Calculated properties

[hybrid DFT (HSE06)] In14Se24Te6Zn9 (C2): calculated VBM–CBM gap = 1.39 eV
[DFT (r2SCAN)] Cu6NiZn8 (Pm-3m): magnetization M = 0.00 μB/atom
[r²SCAN+rVV10] (CO2)(SO2F2) (Cmm2), (100) surface: surface formation energy = 0.12 J/m2
[DFT (r2SCAN)] Heusler HfRu2Sn (Fm-3m): volume per atom = 16.4 Å³ per atom
[DFT (r2SCAN)] B2C3Ti5 (Cmmm): crystallographic density Dx = 4.71 g/cm^3, E_hull (compound itself excluded from the hull) = 39 meV per atom, energy of cohesion = 6.82 eV atom⁻¹, density of states at the Fermi level = 0.32 per eV per atom
[r²SCAN+rVV10] KPb5ScO12 (Pnma): rigidity modulus = 40 GPa, elastic modulus = 104 GPa
[DFT (r2SCAN)] Ir4Pt4TaW3 (Amm2): crystallographic density Dx = 20.95 g/cm^3, E_hull (compound itself excluded from the hull) = 126 meV per atom, energy of cohesion = 7.28 eV atom⁻¹, density of states at the Fermi level = 0.55 per eV per atom
[r²SCAN+D4] 1T-chromium ditelluride: volume per atom = 26.1 Å³ per atom
[BEEF-vdW] silicon(IV) oxide (C2/m): calculated minimum direct band gap = 5.21 eV; vs measured: SiO2 (P42/mnm): optical gap = 8.75 eV (single crystal, 290 K, optical absorption threshold)
[DFT (r2SCAN)] SiWZr (Pnma), (210) facet: surface formation energy = 2.30 J/m2
[DFT (r2SCAN)] Sc2Al2C3 (R-3m), (0001) surface: surface formation energy = 1.42 J/m2
[DFT (r2SCAN)] B4Ti3Tl2 (R-3m), (0001) facet: surface formation energy = 0.11 J/m2
[derived from HSE06, and from the study of doping limits (r²SCAN+rVV10, against HSE06's band edges)] GeLi6Se8Si2Te2Zn (P21): energy span from the hole-doping limit to the electron-doping limit = 0.37 eV
[HSE06+D3] Cs8As2Se9 (P-1): volume per atom = 37.0 Å³ per atom
[r²SCAN+rVV10] BaLa2O4 (Fd-3m), (111) facet (remark: perhaps lowered by a distortion): surface formation energy = 0.99 J/m2
[r²SCAN+rVV10] Al7O2 (P-3m1): weighted surface energy of the Wulff shape = 1.18 J/m2, fraction of the Wulff shape covered by the predominant {hkl} family = 25 %, ECS flatness = 1.23, Wulff shape elongation = 1, sphericity of the Wulff shape = 0.93, energy of formation of a 5 nm nanocrystal = -1.021 eV atom⁻¹
[HSE06+D3] Mg5Se4Te (R3m): calculated VBM–CBM gap = 1.53 eV
[r²SCAN+rVV10] CaBi2O(BO3)2 (Pnma): magnetization M = 0.00 μB/atom
[DFT (r2SCAN)] HfN12Y10 (I4mm): volume per atom = 14.6 Å³ per atom
[r²SCAN+rVV10] Cl6Cu2Re (P321): formation energy = -0.79 eV atom⁻¹
[DFT (r2SCAN)] CeN4Zr2 (C2/m), (31-2) facet: E_vac − E_VBM = 3.70 eV
[DFT (r2SCAN)] C3NTi3V (Pmmm), isolated Cu solute atom: dilute heat of solution of Cu = 2.93 eV, solution energy of Cu at the solubility limit = 2.93 eV, lattice volume change per dissolved copper atom = 9.0 Å^3, heat of solution at saturation minus that from the element = 0.00 eV
[DFT (r2SCAN)] As2Hf4PdTe4 (P2/m): rigidity modulus = 34 GPa, elastic modulus = 90 GPa
[DFT (r2SCAN)] B5C2Li2N3 (C2221): volume per atom = 9.0 Å³ per atom
[hybrid DFT (HSE06)] CaDyO4Sc (Pnma) (remark: 4f levels left out): calculated VBM–CBM gap = 5.05 eV
[r²SCAN+U] AgCo7Au8O16 (P-3m1): max. atomic moment = 0.60 μ_B, Js = 0.00 T, Fermi-level spin polarization magnitude = 0.00 %, lowest energy among non-FM spin configurations, referenced to FM = -68 meV per magnetic atom
[r²SCAN+rVV10] Se4SnZn2 (I-4), Ag_i: ΔV on adding one Ag atom = 33.5 Å^3, net cell magnetic moment change ΔM for one added Ag atom = 0.00 μ_B
[DFT (r2SCAN)] CaCuLiSi (Pmmn): crystallographic density Dx = 3.17 g/cm^3, E_hull (compound itself excluded from the hull) = 48 meV per atom, energy of cohesion = 3.39 eV atom⁻¹, density of states at the Fermi level = 0.17 per eV per atom
[DFT (r2SCAN)] Sr5GdMg6O12 (P21/m): volume per atom = 13.2 Å³ per atom
[DFT (r2SCAN)] CoFeMn (P21/m), (102) facet: work function φ = 3.95 eV
[hybrid DFT (HSE06)] delafossite CuAlO2 (R-3m): calculated minimum direct band gap = 3.98 eV
[DFT (r2SCAN)] Ca3La2O12Te2 (P21/c), (100) facet: E_vac − E_VBM = 5.31 eV